Li2VSiO5 (P4/nmm): calculated and measured properties

Volume: calculated: r2SCANh 9.86 Å³/atom; HSE 9.95 Å³/atom; r²SCAN 9.94 Å³/atom; r2SCAN+U 9.95 Å³/atom; GGA-PBE 10.27 Å³/atom; GGA-PBEsol 9.92 Å³/atom; PBE+U 10.36 Å³/atom | lab: 9.98 Å³/atom (293 K, diffraction)
Lattice constant c: calculated: PBE+U 4.517 Å | lab: 4.449 Å (293 K, diffraction)
Lattice constant a: calculated: PBE+U 6.424 Å | lab: 6.355 Å (293 K, diffraction)